Within MACE-MPA-0 (machine-learned potential), SrMgCuP2 in P3m1 is found to have an average volume per atom of 21 Å^3/atom.
Ag2GePbTe4 in Ama2 (-0.8% biaxial strain parallel to (001)) was studied in PET-OMat-S (machine-learned potential), where its energy difference ΔE with respect to the unstrained lattice equals 0.500 meV/atom and its mean in-plane normal stress in the tension-positive convention equals -0.309 GPa.
Within AM05, Sr2CuO3 in Immm is found to have a DOS near EF (about ±0.2 eV) of 0.115 states/eV per atom.
Within r²SCAN, AlGaSb2 in C2/m (+1% biaxial strain parallel to (001)) is found to have a mean in-plane normal stress in the tension-positive convention of 1.299 GPa.
Within SevenNet-l3i5 (machine-learned potential), MoO6Te in P4mm is found to have a lowest Γ-point phonon frequency excluding acoustic modes (imaginary reported as negative) of -119.3 cm⁻¹.
rocksalt HfN was studied in LDA, where its average volume per atom equals 11 Å^3/atom. Experiment gives it a volume of 11.53 Å³/atom (diffraction).
Within PET-MAD-S 1.6+D3(BJ) (machine-learned potential), B4NP3 in Pmm2 is found to have a formation energy per atom of -0.4 eV per atom.
Within PBEsol, AlGaIn2Sb4 in P3m1 is found to have an average volume per atom of 32 Å^3/atom.
AsGa3In2P4 in Imm2 (-0.8% biaxial strain parallel to (010)) was studied in GFN1-xTB (tight binding), where its average volume per atom equals 24 Å^3/atom.
HfO8Si2Sn in P2 ((010) plane strained biaxially by +2%, remaining dimensions unchanged) was studied in PBE0@PBE, where its calculated minimum direct band gap equals 5.496 eV.
wurtzite TeZn in P63mc was studied in MACE-MPA-0 (machine-learned potential), where its B0 equals 47 GPa. Measurements on TeZn (cubic ZnS type, F-43m) find a bulk modulus of 51 GPa (mean cation polyhedral modulus, equals crystal's by symmetry).
Cd2MgTe4Zn in P3m1 was studied in PBEsol, where its average volume per atom equals 32 Å^3/atom.
A sheet of Mo2S3Se (+1.5% uniaxial strain along a shortest lattice vector, other dimensions held) was studied in HSE06@PBE (remark: doubtful), where its IP equals 5.7 eV.
Within r²SCAN, Cu2ZnSnS3Se in P1 is found to have an average volume per atom of 21 Å^3/atom.
AlGaN2 in Pmn21 (under an applied pressure of 2 GPa) was studied in PBEsol, where its calculated minimum direct band gap equals 2.967 eV.
Zn3Sb2 in Pn-3m was studied in PBE, where its average volume per atom equals 26 Å^3/atom.